Calculated properties

AM05 gives hexagonal ordered Si0.5Ge0.5 (P63/mmc) a density of states within about 0.2 eV of the Fermi level of 0.346 states/eV per atom and a mean Fermi velocity of 11.72 10⁵ m/s.
DFT-LDA predicts that tetragonal TiNbCo6 (P4/mmm) has a density of states within about 0.2 eV of the Fermi level of 1.177 states/eV per atom.
HSE06@PBE predicts that monoclinic Zn2SnGeN4 (Pc) (at 7.5 GPa) has a theoretical band gap of 2.21 eV.
SCAN gives rock-salt NbC (Fm-3m) a volume of 11.2 Å³ per atom. When it is measured, the volume is 11.16 Å³/atom (diffraction).
GGA-PBE predicts that orthorhombic ordered Zr0.5Ti0.5Si2 (F222) has a lattice constant a of 4.971 Å, a lattice constant b of 8.513 Å, a lattice constant c of 8.791 Å, a density of 4.489 g/cm³, a mean distance to the nearest neighbour of 2.606 Å and a shortest distance from Ti to its first shell of neighbours of 2.638 Å.
GGA-PBE gives In2Si2O7 (C2/m) a lowest optical phonon at the zone centre (negative if imaginary) of 101.9 cm⁻¹.
SevenNet-0 (machine-learned potential) gives tetragonal MgLa2O4 (I4/mmm) (+2.4% uniaxial strain along [110]) a volume of 14.0 Å³ per atom.
GGA-PBEsol gives ZnTe5 (Pmna) (on the lattice of CdTe5) a mean distance to the nearest neighbour of 2.998 Å and a mean distance from the Zn site to its 6 nearest neighbours of 3.035 Å.
WC gives Cu3Au-type PdCu3 (+2% biaxial strain in the (111) plane) a volume of 12.6 Å³ per atom. In experiments on unstrained PdCu3 (Pm-3m), the volume is 12.56 Å³/atom (diffraction).
GFN1-xTB (tight binding) gives trigonal ZrPt2Se6 (P-3m1) (-2.4% biaxial strain in the (0001) plane) (remark: doubtful: it relaxed to a cell whose proportions differ from the given one's by over 8%) a theoretical band gap of 0.00 eV.
DFT-LDA gives monoclinic ordered Zr0.25Ti1.75N (Cm) (-2% biaxial strain in the (001) plane) a density of states within about 0.4 eV of the Fermi level of 0.529 states/eV per atom.
rev-vdW-DF2 predicts that GaAlO3 (Cm) (-1.5% uniaxial strain along [001]) has a hole mass (harmonic mean over directions) of 3.575 m_e.
GGA-PBE predicts that hexagonal Ca2SbBr (P-6m2) has an electron effective mass of 0.26 electron masses.
rigid-ion Morse (force field) predicts that K2NiF4-type strontium orthotitanate (+1.5% biaxial strain in the (100) plane) has an energy relative to the unstrained cell of 3.877 meV/atom and a mean in-plane stress, positive in tension of 2.916 GPa.
HSE gives triclinic CuMnO2 (P-1) (at 5 GPa) a magnetic moment of 0.00 μB per atom.
r2SCAN+rVV10 gives cubic PdFe (Pm-3m) (remark: not the ground state) a magnetic moment of 1.80 μB per atom. Experiment gives PdFe (alloy, Fm-3m) a saturation moment per atom of 1.685 μB (magnetic induction).